We ran HSE06 hybrid DFT on Bi<sub>2</sub>SnFr<sub>2</sub> [Cccm] and found that its calculated bandgap is 0.4 eV.

We ran HSE06 hybrid DFT on NaAs<sub>3</sub>O<sub>4</sub>Cl<sub>2</sub> [P1] and found that its calculated bandgap is 3.7 eV.

When K11Na10Cl21 [Imm2] is calculated with HSE06 hybrid DFT, the calculated bandgap is 6.3 eV.

When sulvanite Cu3VS4 [P-43m] is calculated with HSE06 hybrid DFT, the calculated bandgap is 2.0 eV. In experiments on it, the optical gap is 1.3 eV (at an unstated temperature, by infrared absorption).

We ran r²SCAN+rVV10 on PdNa<sub>2</sub>P<sub>2</sub> [Cmcm] and found that its calculated bandgap is 0.4 eV.

When BeZnGeO<sub>4</sub> [Pnma] is calculated with r2SCAN meta-GGA, the calculated bandgap is 3.4 eV.

When ReLiO<sub>4</sub> [P2/c] is calculated with HSE06 hybrid DFT, the calculated bandgap is 3.9 eV.

We ran HSE06 hybrid DFT on PbClF [P-62m] and found that its calculated bandgap is 4.4 eV. Measurements on PbClF (P4/nmm) find a band gap of 5.2 eV (single crystal, reflection spectroscopy).

We ran HSE06 hybrid DFT on MgHgO2 [P63/mmc] and found that its calculated bandgap is 3.3 eV.

We ran HSE06 hybrid DFT on RbAsS2 [Cc] and found that its calculated bandgap is 2.8 eV.

When half-Heusler ZnLiP is calculated with HSE06 hybrid DFT, the calculated bandgap is 1.9 eV. In experiments on ZnLiP (F-43m), the band gap is 2.04 eV (optical measurement at room temperature).

We ran HSE06 hybrid DFT on GeBr<sub>2</sub> [P-3m1] and found that its calculated bandgap is 2.9 eV.

We ran HSE06 hybrid DFT on InAgRb<sub>2</sub>Br<sub>6</sub> [Fm-3m] and found that its calculated bandgap is 1.3 eV.

When ScI<sub>3</sub>O<sub>9</sub> [P6<sub>3</sub>] is calculated with G0W0 with spin-orbit coupling, the calculated bandgap is 6.1 eV. Experimentally, it has a band gap of 4.52 eV (UV-vis-NIR optical absorption edge).

When RbAsF<sub>7</sub>B [R3] is calculated with DD-r²SCANH with spin-orbit coupling, the calculated bandgap is 11.5 eV.

We ran r2SCAN meta-GGA on Nb<sub>2</sub>Ti [I4/mmm] and found that its calculated bandgap is 0.0 eV.

We ran HSE06 hybrid DFT on GeSiS4 [I-4] and found that its calculated bandgap is 3.5 eV.

We ran r2SCAN meta-GGA on ReNbTi<sub>2</sub> [F-43m] and found that its calculated bandgap is 0.0 eV.

When FePS [P2<sub>1</sub>/c] is calculated with HSE06 hybrid DFT, the calculated bandgap is 1.2 eV. Experiment gives it a band gap of 0.25 eV (arsenopyrite type, ceramic, thermal gap, from resistivity above 500 K, resistivity vs temperature).

We ran DD-r²SCANH with spin-orbit coupling on NbLi<sub>3</sub>S<sub>4</sub> [I-42m] and found that its calculated bandgap is 4.2 eV.

We ran r2SCAN meta-GGA on AlZn<sub>5</sub> [P6<sub>3</sub>/mmc] and found that its calculated bandgap is 0.0 eV.

We ran DD-r²SCANH on spodumene (AlLiSi<sub>2</sub>O<sub>6</sub>) and found that its calculated bandgap is 9.8 eV.

We ran r²SCAN+rVV10 on ZrBa<sub>2</sub>SeS<sub>3</sub> [Immm] and found that its calculated bandgap is 0.8 eV.

We ran HSE06 hybrid DFT on SnBaS<sub>2</sub> [P2<sub>1</sub>/c] and found that its calculated bandgap is 2.4 eV. In the lab, it shows a band gap of 2.4 eV (monoclinic).

When Lu6(BO3)4(CO3)2(C2O4) [C2/c] is calculated with r2SCAN meta-GGA, the calculated bandgap is 4.2 eV.

When MnSr<sub>2</sub>LiH<sub>6</sub> [R-3m] is calculated with HSE06 hybrid DFT, the calculated bandgap is 3.2 eV.

When Ir<sub>3</sub>YC [Pm-3m] is calculated with DFT (PBEsol), the calculated bandgap is 0.0 eV.

When Ca<sub>5</sub>As<sub>3</sub>H [P6<sub>3</sub>/mcm] is calculated with HSE06 hybrid DFT, the calculated bandgap is 1.1 eV.

When TlICl [I4/mmm] is calculated with r²SCAN+rVV10, the calculated bandgap is 1.9 eV.

When AcAgTe2 [P-421m] is calculated with HSE06 hybrid DFT, the calculated bandgap is 1.8 eV.

When Ag<sub>2</sub>BaO<sub>2</sub> [P-3m1] is calculated with HSE06 hybrid DFT, the calculated bandgap is 0.5 eV.

When ordered NbSe<sub>0.5</sub>S<sub>1.5</sub> [P-3m1] is calculated with r2SCAN meta-GGA, the calculated bandgap is 0.0 eV.